PBEsol gives Sr$_3$ZrTi$_2$O$_9$ (P$\bar{3}$m1, trigonal) a cell volume per atom of 12.6 Å³ per atom.

PBE gives Ti$_2$SiN$_4$ (I$\bar{4}$2d, tetragonal) a cell volume per atom of 11.0 Å³ per atom.

PBEsol predicts that ReMoO6 (P4/mmm) (at 7.5 GPa) has a cell volume per atom of 13.1 Å³ per atom.

PBEsol gives YInSnMoS8 (I-4m2) (at 1.5 GPa) a cell volume per atom of 24.1 Å³ per atom.

PET-MAD-S 1.6+D3(BJ) (machine-learned potential) predicts that Rb$_2$PdC$_2$ (P$\bar{3}$m1, trigonal) (-0.75% isotropic strain within the (0001) plane) has a cell volume per atom of 25.2 Å³ per atom. Experimentally, unstrained Rb2PdC2 (P-3m1) has a volume of 26.30 Å³/atom (diffraction).

MACE-MPA-0 (machine-learned potential) gives Na2SrGeS4 (I-42m) (+1.5% uniaxial strain along [001]) a cell volume per atom of 24.6 Å³ per atom. Experiment gives unstrained Na2SrGeS4 (R3c) a volume of 23.15 Å³/atom (296 K, diffraction).

rev-vdW-DF2 predicts that H$_2$NiO$_2$ (P$\bar{3}$m1, trigonal) (+0.75% isotropic strain within the (0001) plane) has a cell volume per atom of 7.7 Å³ per atom. As measured, unstrained H2NiO2 (P-3m1) has a volume of 7.80 Å³/atom (293 K, diffraction).

PBEsol predicts that Ti$_2$RuCu (P4mm, tetragonal) has a cell volume per atom of 14.1 Å³ per atom.

PBEsol gives Zr6CoAl2 (P-62m) (+4.5% uniaxial strain along [11-20]) a cell volume per atom of 19.9 Å³ per atom.

EAM (force field) predicts that WAg (Cmmm, orthorhombic) has a cell volume per atom of 17.0 Å³ per atom.

PW91 gives ordered Cd$_{0.5}$Hg$_{0.5}$Te (P$\bar{4}$m2, tetragonal) (+2% [100] uniaxial strain) a cell volume per atom of 36.4 Å³ per atom.

PET-OMat-S (machine-learned potential) gives AuNiPdSn (P3m1, trigonal) (-3% isotropic strain within the (11$\bar{2}$0) plane) a cell volume per atom of 18.3 Å³ per atom.

SevenNet-0+D3(BJ) (machine-learned potential) predicts that ferruccite (NaBF$_4$) has a cell volume per atom of 12.0 Å³ per atom. Experiment gives it a volume of 12.11 Å³/atom (diffraction).

LDA predicts that CoCuAl$_2$ (P4/mmm, tetragonal) has a cell volume per atom of 11.7 Å³ per atom.

PBEsol gives TaVC$_2$ (P$\bar{6}$m2, hexagonal) (under 3 GPa) a cell volume per atom of 9.8 Å³ per atom.

PBE predicts that Cu$_2$Co$_3$Ni$_3$ (R$\bar{3}$m, rhombohedral) (under 10 GPa) has a cell volume per atom of 10.7 Å³ per atom.

MACE-MPA-0 (machine-learned potential) predicts that ScNbPt$_2$ (Amm2, orthorhombic) has a cell volume per atom of 17.6 Å³ per atom.

PBE+D3(BJ) gives LiMo$_3$S$_6$ (P$\bar{3}$m1, trigonal) a cell volume per atom of 15.9 Å³ per atom.

PBEsol gives hexagonal ZnS a cell volume per atom of 19.2 Å³ per atom. As measured, it has a volume of 19.81 Å³/atom (diffraction).

optB86b-vdW gives CsCl-type ScPt a cell volume per atom of 17.6 Å³ per atom. Experiment gives it a volume of 17.48 Å³/atom (diffraction).

MACE-MPA-0 (machine-learned potential) gives Au2Ta2P3Cl3 (Amm2) a cell volume per atom of 19.6 Å³ per atom.

PBEsol+D3(BJ) gives ordered Hg$_{0.25}$Zn$_{0.75}$S$_{0.5}$Se$_{0.5}$ (Pmm2, orthorhombic) a cell volume per atom of 22.0 Å³ per atom.

EAM (force field) predicts that FePtPdNi (Pmmm, orthorhombic) has a cell volume per atom of 12.9 Å³ per atom.

PET-MAD-S 1.6 (machine-learned potential) gives ordered Mg$_{0.4}$Zn$_{0.6}$O (R3m, rhombohedral) (-0.75% isotropic strain within the (11$\bar{2}$0) plane) a cell volume per atom of 11.7 Å³ per atom.

r2SCAN gives MgInAlO4 (Imma) (-1.5% biaxial strain in the (001) plane) a cell volume per atom of 11.0 Å³ per atom.

PBE predicts that cubic BaSnO$_3$ (Pm$\bar{3}$m, cubic) has a cell volume per atom of 15.1 Å³ per atom. In the lab, it shows a volume of 13.87 Å³/atom (diffraction).

PET-MAD-S 1.6 (machine-learned potential) gives C$_5$Si$_7$ (Cm, monoclinic) a cell volume per atom of 12.0 Å³ per atom.

MACE-MPA-0 (machine-learned potential) gives anatase-type SnO$_2$ a cell volume per atom of 14.1 Å³ per atom. Experiment gives SnO2 (P42/mnm) a volume of 11.91 Å³/atom (diffraction).

SevenNet-l3i5 (machine-learned potential) gives Hf$_3$GeO$_8$ (P$\bar{4}$3m, cubic) a cell volume per atom of 10.8 Å³ per atom.

vdW-DF-C09 gives alpha-AuO$_2$F$_6$ (under 1.5 GPa) a cell volume per atom of 11.9 Å³ per atom. Measurements on AuO2F6 (P-1) at ambient pressure find a volume of 13.27 Å³/atom (diffraction).

GFN1-xTB (tight binding) predicts that ZrGeSi$_4$N$_8$ (R3m, rhombohedral) has a cell volume per atom of 9.7 Å³ per atom.

PBE predicts that RuIrGeSi (P4mm, tetragonal) has a cell volume per atom of 13.8 Å³ per atom.